Al2GaAs3 (space group C222) by LDA → volume 22.3 Å³ per atom
L12 Pd3Ti (space group Pm-3m) by MEAM (force field) → volume 14.9 Å³ per atom [experimental value: volume = 13.94 Å³/atom (diffraction)]